CuCN (P6mm), on the lattice of AuCN by PET-OMAD-S+D3(BJ) (machine-learned potential) (remark: doubtful: it relaxed to a cell whose proportions differ from the given one's by over 8%; without LO-TO splitting) → highest phonon wavenumber at q = 0 (without LO–TO splitting) 2109 cm^-1
ZrTaAlC (P63mc) by PET-OMat-S (machine-learned potential) (remark: without LO-TO splitting) → highest phonon wavenumber at q = 0 (without LO–TO splitting) 631 cm^-1
tetragonal Li2BaSrSb2 (P-4m2, #115) by HSE06 (remark: without LO-TO splitting) → highest phonon wavenumber at q = 0 (without LO–TO splitting) 243 cm^-1
tetragonal BaPb2SnTe4 (P4/mmm, #123) by r2SCAN (remark: without LO-TO splitting) → highest phonon wavenumber at q = 0 (without LO–TO splitting) 139 cm^-1
rhombohedral NaAsF6 (R-3, #148) by WC (remark: without LO-TO splitting) → highest phonon wavenumber at q = 0 (without LO–TO splitting) 656 cm^-1
hexagonal ScAgGa (P-6m2, #187), uniaxially strained by +1.5% along [1-100] by HISS (remark: without LO-TO splitting) → highest phonon wavenumber at q = 0 (without LO–TO splitting) 215 cm^-1
tetragonal LaSi2NbO8 (I-4, #82) by PBEsol (remark: without LO-TO splitting) → highest phonon wavenumber at q = 0 (without LO–TO splitting) 829 cm^-1
zinc-blende BP (F-43m), -2% biaxial strain in the (110) plane by r2SCAN (remark: without LO-TO splitting) → highest phonon wavenumber at q = 0 (without LO–TO splitting) 863 cm^-1; vs lab value: unstrained BP (zinc blende, F-43m): highest zone-centre phonon 794 cm⁻¹ (300 K, Raman scattering)
Cu3Au-type Pd3Sn, +3.6% biaxial strain parallel to (001), zero out-of-plane strain by r2SCAN (remark: without LO-TO splitting) → highest phonon wavenumber at q = 0 (without LO–TO splitting) 167 cm^-1
rhombohedral CsAsTe2 (R3m, #160) by PBEsol (remark: without LO-TO splitting) → highest phonon wavenumber at q = 0 (without LO–TO splitting) 180 cm^-1
zinc-blende CdSe (F-43m), +1.5% uniaxial strain along [110] by SevenNet-l3i5 (machine-learned potential) (remark: without LO-TO splitting) → highest phonon wavenumber at q = 0 (without LO–TO splitting) 161 cm^-1; vs lab value: unstrained CdSe (zincblende, F-43m): zone-centre TO phonon 169 cm⁻¹ (300 K)
rhombohedral ZnIn4N4S (R3m, #160), (0001) biaxial strain, ε = +1% by PET-OMAD-S (machine-learned potential) (remark: without LO-TO splitting) → highest phonon wavenumber at q = 0 (without LO–TO splitting) 573 cm^-1
cubic Cs2LiScCl6 (Fm-3m, #225), external pressure of 1 GPa by r2SCAN (remark: without LO-TO splitting) → highest phonon wavenumber at q = 0 (without LO–TO splitting) 307 cm^-1
rhombohedral TlAsF6 (R-3, #148), (11-20) biaxial strain, ε = +3% by PBEsol (remark: without LO-TO splitting) → highest phonon wavenumber at q = 0 (without LO–TO splitting) 649 cm^-1
tetragonal Ca2Ni3P4 (P-4m2, #115) by PET-OMat-S (machine-learned potential) (remark: without LO-TO splitting) → highest phonon wavenumber at q = 0 (without LO–TO splitting) 379 cm^-1
cubic SrSc2Se4 (Fd-3m, #227) by PBEsol (remark: without LO-TO splitting) → highest phonon wavenumber at q = 0 (without LO–TO splitting) 271 cm^-1